{"formula": "ZrZnAl2", "sg": "Cmmm, orthorhombic", "xc": "r²SCAN+rVV10", "density of states N(E) averaged over approximately E_F ± 0.4 eV [states/eV per atom]": 0.247}
{"formula": "Au2TlBiCl6", "sg": "R-3, rhombohedral", "xc": "DFT (LDA)", "remark": "doubtful", "hole conductivity effective mass (directional harmonic mean) [m_0]": 1.771}
{"formula": "CaAg2Sn", "sg": "P4/mmm, tetragonal", "xc": "hybrid DFT (HSE06)", "volume [Å^3/atom]": 23}
{"formula": "Mg4HgZnO6", "sg": "C2/m, monoclinic", "xc": "hybrid DFT (HSE06)", "volume [Å^3/atom]": 10}
{"formula": "SrSn4Se5", "sg": "Immm, orthorhombic", "xc": "PET-OMAD-S (machine-learned potential)", "volume [Å^3/atom]": 27}
{"formula": "W5Ti3", "sg": "Pm", "xc": "PBEsol+SOC", "density of states N(E) averaged over approximately E_F ± 0.2 eV [states/eV per atom]": 0.969}
{"formula": "AlInS2", "sg": "R-3m", "xc": "DFT (PBEsol)", "bulk modulus K [GPa]": 63}
{"formula": "SrGaP", "sg": "P3m1, trigonal", "xc": "DFT (r2SCAN)", "lowest optical-branch frequency at the BZ center (negative for an imaginary mode) [cm⁻¹]": 124.6}
{"formula": "YAuSe2", "sg": "C2/m, monoclinic", "xc": "DFT (PBEsol)", "volume [Å^3/atom]": 29}
{"formula": "Sr2MnSnO6", "sg": "I4/m, tetragonal", "case": "biaxially strained by +2.4% in the (001) plane, cell otherwise fixed", "xc": "WC", "maximum local spin moment [μ_B]": 2.664}
{"formula": "WTiRh6", "sg": "P-6m2, hexagonal", "xc": "MACE-MPA-0 (machine-learned potential)", "second-order elastic constant C44 [GPa]": 86.63, "Poisson's ratio (Voigt–Reuss–Hill average)": 0.315, "aggregate compressional wave velocity V_P [km s⁻¹]": 6.038, "transverse sound velocity v_t of the polycrystalline aggregate [km s⁻¹]": 3.136, "Debye characteristic temperature from elastic data [K]": 430.2}
{"formula": "In6AlN7", "sg": "I-4m2, tetragonal", "xc": "PET-MAD-S 1.6 (machine-learned potential)", "volume [Å^3/atom]": 15}
{"formula": "HfTa5C6", "sg": "P-3m1, trigonal", "xc": "r²SCAN-L", "theoretical band gap E_g [eV]": 0.0}
{"formula": "Lu3ScS8", "sg": "P1, triclinic", "case": "with the lattice vectors of YLu3S8", "xc": "DFT (PBEsol)", "lowest optical-branch frequency at the BZ center (negative for an imaginary mode) [cm⁻¹]": 62.01, "average high-frequency dielectric constant": 7.844, "static refractive index n(0) averaged over directions": 2.801}
{"formula": "GaAl2AsP2", "sg": "Cm, monoclinic", "xc": "hybrid DFT (HSE06)", "theoretical band gap E_g [eV]": 2.2}
{"formula": "Rb2NaTcO4", "sg": "I-4, tetragonal", "xc": "r²SCAN+D3(BJ)", "remark": "without LO-TO splitting", "highest optical phonon frequency at Γ [cm⁻¹]": 810}
{"formula": "SrGaN", "sg": "P4/nmm", "xc": "DFT (PBEsol)", "density of states N(E) averaged over approximately E_F ± 0.2 eV [states/eV per atom]": 0.173}
{"formula": "BaYAu2", "sg": "P4/mmm, tetragonal", "xc": "hybrid DFT (HSE06)", "⟨v_F⟩ [10⁵ m/s]": 5.430}
{"formula": "Pt3Ag2Cu", "sg": "P-3m1, trigonal", "xc": "hybrid DFT (HSE06)", "theoretical band gap E_g [eV]": 0.0}
{"formula": "Ni3Au3Ag2", "sg": "Fmm2, orthorhombic", "xc": "DFT (LDA)", "remark": "doubtful", "density of states N(E) averaged over approximately E_F ± 0.4 eV [states/eV per atom]": 1.281, "spin polarisation near the Fermi level [%]": -16.86, "maximum local spin moment [μ_B]": 0.185}
{"formula": "ordered CdS0.25Se0.25Te0.5", "sg": "Pmm2, orthorhombic", "xc": "r²SCAN+rVV10", "density of states N(E) averaged over approximately E_F ± 0.2 eV [states/eV per atom]": 0.229}
{"formula": "WTlOI3Br", "sg": "Cm, monoclinic", "xc": "r²SCAN+rVV10", "density ρ [g/cc]": 6.901, "mean distance to the closest neighbouring atom [Å]": 2.544, "a [Å]": 14.01, "b [Å]": 3.803, "unit-cell parameter c [Å]": 8.221, "β (conventional cell) [deg]": 108.1}
{"formula": "Ge7C", "sg": "Amm2, orthorhombic", "xc": "r²SCAN+D3(BJ)", "formation energy per atom [eV/atom]": 0.3}
{"formula": "alpha-molybdenum ditelluride", "xc": "rev-vdW-DF2", "remark": "without LO-TO splitting", "highest optical phonon frequency at Γ [cm⁻¹]": 284, "experiment": "highest zone-centre phonon = 290 cm⁻¹ (micro-Raman)"}